Simulation summary

Calculations on Cs2NaBiCl6 (Fm-3m) with DFT-PBEsol yield a calculated widest DOS gap near the Fermi level EF of 3.657 eV and a calculated energy of the lowest unoccupied state relative to the highest occupied state of 3.657 eV. In experiments on it, the optical gap is 3.1 eV (powder, diffuse reflectance).